monoclinic indium orthotantalate by DFT-r2SCAN -> cell volume per atom 12.1 Å3/atom [experimental value: volume = 11.98 Å³/atom (diffraction)]